DFT results

At the hybrid DFT (HSE06) level, Lu1 Nb1 O4 [F4̄3m] (remark: doubtful) shows a hole eff. mass (directional harmonic avg.) of 1.963 m_e. According to DFT (PBEsol), Mo1 Nb2 O8 [Cm] has a hole eff. mass (directional harmonic avg.) of 2.071 m_e and a frequency of the highest optical mode at Γ in the computed cell of 940.0 cm-1. At the DFT (r2SCAN) level, ordered Mg₀.₅Cd₀.₅O [Pmmn] shows a hole eff. mass (directional harmonic avg.) of 1.286 m_e. According to DFT (PBEsol), Al1 Cu2 Sc1 Se4 [I4̄2m] has a hole eff. mass (directional harmonic avg.) of 0.842 m_e, a GH of 11.91 GPa, an isotropic Young's modulus in the Voigt–Reuss–Hill (VRH) scheme of 33.81 GPa, a c11 of 82.72 GPa and a c12 of 75.61 GPa. According to DFT (r2SCAN), Rb2CuAuC4 [Pmmm] (remark: doubtful) has a hole eff. mass (directional harmonic avg.) of 1.020 m_e. At the HSE12s level, Mo1 Na2 O2 S2 [C2/c] (remark: doubtful) shows a hole eff. mass (directional harmonic avg.) of 1.681 m_e. According to PBEsol+D3(BJ), Ba1 H1 I1 O1 [P6₃mc] has a hole eff. mass (directional harmonic avg.) of 1.127 m_e. At the DFT (PBEsol) level, I5 K1 Li3 Tl1 [Cm] shows a hole eff. mass (directional harmonic avg.) of 1.299 m_e, a GH of 7.01 GPa, an isotropic Young's modulus in the Voigt–Reuss–Hill (VRH) scheme of 18.23 GPa, a frequency of the highest optical mode at Γ in the computed cell of 319.8 cm-1, an enthalpy of mixing ΔH_mix from the C2/m end members K₂Li₃I₅ and Tl₂Li₃I₅ of 0.632 meV/atom and a Hill-averaged Poisson ratio of 0.300. According to SOGGA, Mo2 Se3 Te5 W2 [Pm] has a hole eff. mass (directional harmonic avg.) of 1.475 m_e. At the DFT (LDA) level, CuAu-ordered CuGaS₂ shows a hole eff. mass (directional harmonic avg.) of 0.291 m_e, a GH of 40.24 GPa, an isotropic Young's modulus in the Voigt–Reuss–Hill (VRH) scheme of 106.1 GPa, a c11 of 161.9 GPa and a c12 of 49.35 GPa. Experimentally, CuGaS2 (I-42d) has a hole mass of 0.69 m_e (single crystal, Hall-effect analysis). According to TPSS, Ge1 O6 Pb3 [R3̄] has a hole eff. mass (directional harmonic avg.) of 1.051 m_e. According to r2SCAN+D3(BJ), Ca6 Hf1 S8 [Fm3̄m] has a hole eff. mass (directional harmonic avg.) of 0.653 m_e.